Th$_{2}$NpO$_{6}$ [P-3m1, no. 164]
functional: r2SCAN+U
formation energy from the elements: -4.07 eV/atom

SrZnSbF [R-3m, no. 166]
functional: DFT-r2SCAN
density: 5.24 g/cm³
cohesive energy: 3.58 eV/atom

MgNi$_{3}$O$_{4}$ [P4/mmm, no. 123]
functional: DFT-HSE06
phonon mean free path at 50% cumulative lattice thermal conductivity at room temperature (BTE, HSE06): 225.6 nm
τ$_{4ph}$⁻¹/τ$_{tot}$⁻¹ for heat-carrying phonons at room temperature (HSE06, Boltzmann equation): 5.9 %

Bi$_{8}$SiF$_{6}$(110) slab [P422, no. 89]
functional: DFT-r2SCAN
γ$_{surf}$: 0.14 J m⁻²

MgCd2In2As2Se2S [Imm2]
functional: DFT-r2SCAN
net magnetic moment μ: 0.00 Bohr magnetons per atom

Ga$_{3}$SiCN$_{3}$ [Pm, no. 6]
functional: DFT-r2SCAN
shear modulus: 133 GPa
elastic modulus: 328 GPa

Ti$_{4}$SiN$_{2}$ [Cmcm, no. 63]
functional: r2SCAN with the coupling to phonons
Sommerfeld coefficient γ (r2SCAN, SOC-corrected where applicable): 11.55 mJ/(mol K²)

Mg$_{2}$Ti$_{3}$O$_{8}$(001) slab [P1, no. 1]
functional: DFT-r2SCAN
γ$_{surf}$: 1.19 J m⁻²

Ti$_{3}$Ta$_{5}$ [P-4m2, no. 115]
functional: DFT-r2SCAN
formation energy from the elements: 0.06 eV/atom

Hf$_{6}$Fe$_{23}$ [Fm-3m, no. 225]
functional: DFT-r2SCAN
net magnetic moment μ: 1.74 Bohr magnetons per atom

AgInTe2 [I-42d], temperature: 600, bands: hse06, carriers: electrons, doping: 19
functional: strained cells' stresses (r2SCAN+rVV10)
input longitudinal modulus for the AMSET calculation: 63 GPa

Fe$_{4}$RuSi$_{5}$ [P4/mmm, no. 123]
functional: DFT-r2SCAN
K$_{0}$: 269 GPa

praseodymium orthovanadate [I4$_{1}$/a, no. 88]
functional: r2SCAN+U
remark: 4f levels left out
calculated min. direct gap: 3.53 eV
measured: PrVO4 (I41/amd): band gap 3.06 eV (optical absorption)

Li$_{2}$ZnAl$_{2}$(CN$_{2}$)$_{5}$(111) slab [C222, no. 21]
functional: DFT-r2SCAN
remark: may be polar
γ$_{surf}$: 0.74 J m⁻²

Mg$_{3}$Mn$_{5}$O$_{4}$(BO$_{3}$)$_{4}$ [P1, no. 1]
functional: PBEsol+DMFT at 600 K with no U on the anions
photon energy at which an insulator's DMFT absorption coefficient reaches 5 μm⁻¹: 3.0 eV
absorption coefficient at a wavelength of 633 nm from dynamical mean-field theory: 1.4 per μm
reflectance at a wavelength of 633 nm from dynamical mean-field theory: 12 %
PM-state gap in the DMFT optical-response calculation: 1.7 eV
DMFT solar absorptance of an insulating film 200 nm thick: 17 %

ordered Na$_{0.5}$Li$_{1.5}$BeF$_{4}$(001) slab [Pmma, no. 51], same facet, different termination
functional: DFT-r2SCAN
remark: may be polar
γ$_{surf}$: 2.10 J m⁻²

LiRhO2 [I41/amd]
functional: DFT-r2SCAN
average volume per atom: 9.5 Å³/atom

AlB2-type ytterbium diboride
functional: DFT-r2SCAN
remark: the magnetic order is undecided
largest local moment: 0.39 μB
volume magnetization μ$_{0M}$: 0.00 T
magnitude of the spin polarisation of the Fermi-level density of states: 0.00 %
FM stabilisation energy against the most favourable competing order: -1 meV per magnetic atom

Zn2GaAl [R-3m], (0001) surface
functional: r2SCAN+rVV10
γ$_{surf}$: 0.65 J m⁻²

CuSc$_{2}$InS$_{4}$ [R3m, no. 160]
functional: DFT-r2SCAN
formation energy from the elements: -1.50 eV/atom

TiNbRu2 [Fm-3m], spin-orbit: if heavy
functional: anisotropic Eliashberg theory in r2SCAN
r2SCAN superconducting critical temperature from the anisotropic Eliashberg equations with any spin–orbit coupling (SOC) correction applied: 15.5 K

ZnPtTeO$_{6}$ [P4$_{2}$nm, no. 102]
functional: DFT-HSE06
calculated bandgap energy: 2.24 eV

ThNiPb [F-43m]
functional: DFT-r2SCAN
net magnetic moment μ: 0.00 Bohr magnetons per atom

Tl$_{3}$SbS$_{3}$(10-11) slab [R3m, no. 160]
functional: r2SCAN+rVV10
γ$_{surf}$: 0.26 J m⁻²